Calculated properties

At the MS0 level, ZrCuGeP (space group P4/nmm) shows a computed band gap of 0.00 eV.
At the B1WC level, Mg2SeS (space group Pmc21) (1 + 1 superlattice) shows a computed band gap of 3.96 eV.
According to MVS, TaNbPd2 (space group Pccm) (2 + 2 superlattice) has a computed band gap of 0.00 eV.
According to LDA, a 2D sheet of InSb2Te4 (parallel-stacked bilayer, Te on top of Te) has a computed band gap of 0.00 eV.
At the LDA level, TiPtGeSi (space group Pm) shows a computed band gap of 0.00 eV.
According to SOGGA, cubic perovskite CaTiO3 has a computed band gap of 1.86 eV. In the lab, CaTiO3 (orthorhombic perovskite, Pnma) shows a band gap of 3.5 eV.
At the HSE06 level, zinc-blende CoN shows a computed band gap of 0.00 eV.
According to HSEsol, Co2AlSi2 (space group P-3m1) has a computed band gap of 0.00 eV.
According to PBEsol, scheelite-type CaMoO4 (space group I41/a) has a computed band gap of 3.35 eV. In the lab, it shows a band gap of 3.87 eV (powder, optical band gap).
At the r²SCAN+D3(BJ) level, Ti4AlGaO2 (space group P-3m1) (2 + 2 superlattice) shows a computed band gap of 0.00 eV.
According to HSE12s, a 2D sheet of CaTlSCl (bilayer, parallel stacking, Tl over Cl) has a computed band gap of 1.45 eV.
At the PBEsol level, MgCdC3 (space group P2/c) (periodic 2/2 multilayer) (remark: doubtful: the gap is so narrow that the bands may be crossed or inverted) shows a computed band gap of 0.05 eV.
According to PBEsol, NiPtCu6 (space group P4/nmm) (periodic 2/2 multilayer) has a computed band gap of 0.00 eV.
At the vdW-DF3-opt1 level, Hf2Sn (space group I4/mmm) shows a computed band gap of 0.00 eV.
According to DD-RSH-CAM, SnPbO2 (space group Pma2) (periodic 1/1 multilayer) has a computed band gap of 2.40 eV.
According to HSE06, InBiTe2 (space group R-3m) has a computed band gap of 0.00 eV.
At the r2SCAN level, MoCo3Pt4 (space group I4/mmm) shows a computed band gap of 0.00 eV.
At the r2SCAN level, IrSnPb (space group P4/nmm) (periodic 1/1 multilayer) shows a computed band gap of 0.00 eV.
According to MS-PBEl, CoPdPt6Si2Ge2 (space group Pm) (periodic 1/1 multilayer) has a computed band gap of 0.00 eV.
According to HSE06+D3(BJ), ZrTiS4 (space group C2/m) has a computed band gap of 0.78 eV.
According to r2SCAN, Mn2Co4SiGe (space group P4/nmm) (periodic 2/2 multilayer) has a computed band gap of 0.00 eV.
At the HSE06 level, LaAg2AlIn (space group I4mm) (1 + 1 superlattice) shows a computed band gap of 0.00 eV.
At the HISS level, Ni4AlGaSi2Ge4 (space group P1) (periodic 1/1 multilayer) shows a computed band gap of 0.00 eV.
According to PBEsol, YPtGe2 (space group Cmcm) has a computed band gap of 0.00 eV.